DFT results

ZrMoSe2Te2 [P-3m1], on the lattice of HfZrSe2Te2; HSE; theoretical band gap: 0.0 eV
urea (CH4N2O) [P-421m, No. 113], at 2 GPa; HISS; theoretical band gap: 7.6 eV [expt.: CH4N2O (P-421m) at ambient pressure: optical gap = 6.18 eV (optical data)]
Cd3Zn2STe4 [Cm]; HSE; theoretical band gap: 1.6 eV
Ag2SeSrTe [P3m1, No. 156], ε_biax = +3% in the (10-10) plane; HSE; theoretical band gap: 1.0 eV
C2H4S2 [Pna21, No. 33], at 1.5 GPa; HSE06+D3; theoretical band gap: 3.0 eV
Se2W [P-6m2, No. 187]; evGW@r²SCAN; theoretical band gap: 2.0 eV [expt.: Se2W (P-6m2): optical gap = 1.74 eV (film, 1 layer, 0 K, photoluminescence of the neutral exciton)]
γ-N4Si3 [Fd-3m, No. 227], uniaxial strain ε = +0.8% along [110]; GFN1-xTB (tight binding); theoretical band gap: 4.4 eV [expt.: unstrained N4Si3 (c (cubic), Fd-3m): band gap = 4.8 eV]
SiGe5N8 [Pm], +1.8% shear strain between [001] and [010]; M06-2X; theoretical band gap: 7.5 eV
Ag2Li2S4Ti [Cm, No. 8]; r²SCAN; theoretical band gap: 1.9 eV
In4SbSe3 [I4/mmm, No. 139], ε_biax = +0.5% in the (001) plane; MS-PBEl; theoretical band gap: 0.0 eV
Se5Sn4 [I4/m, No. 87], [100], [001] shear strain component = +3%; HSE; theoretical band gap: 0.0 eV
Co5Sb5V4 [I-4, No. 82], ε_biax = -1% in the (100) plane; HSE; theoretical band gap: 1.3 eV
Al8Ni3Rh3Ru2 [P4mm, No. 99]; HSE; theoretical band gap: 0.0 eV
ordered PbS0.5Se0.5, nanosheet, biaxial strain ε∥ = -1.6%; GGA-PBEsol; theoretical band gap: 1.2 eV
V2TaC2 [C2/c]; AM05; theoretical band gap: 0.0 eV
PbRhSc [Pnma, No. 62]; LDA; theoretical band gap: 0.0 eV
AsSc4Se4 [C2/m, No. 12]; HSEsol; theoretical band gap: 0.0 eV
Bi2AlSbTe6 [Pm]; r²SCAN+rVV10; theoretical band gap: 0.3 eV
GeHf2Si2Ta [Cmmm, No. 65]; HSE; theoretical band gap: 0.0 eV
Lu3ZrAs4 [Cmmm], on the lattice of Y3ZrAs4; PBEsol+SOC; theoretical band gap: 0.0 eV
Rb2I3BrF2 [I4mm], on the lattice of Cs2I3BrF2; HISS; theoretical band gap: 3.0 eV
ZrNbCAs [P3m1]; GGA-PBEsol; theoretical band gap: 0.0 eV
Ge2SSe5Sn [Cm, No. 8]; SCAN+rVV10; theoretical band gap: 0.4 eV
Xe [P63/mmc, No. 194]; LAK; theoretical band gap: 6.5 eV [expt.: Xe (solid): band gap = 9.3 eV (direct)]